{"formula": "herzenbergite (SnS)", "case": "(0 1 0) slab, film thickness 8.1 Å", "xc": "DFT-LDA", "theoretical electronic band gap [eV]": 1.07, "experiment": "bulk SnS (orthorhombic (GeS-type, Pnma)): band gap = 1.16 eV (single crystal, 20 K, x-polarised optical absorption)"}
{"formula": "B3Al2As5", "sg": "C2", "xc": "HSE06@PBE", "theoretical electronic band gap [eV]": 1.61}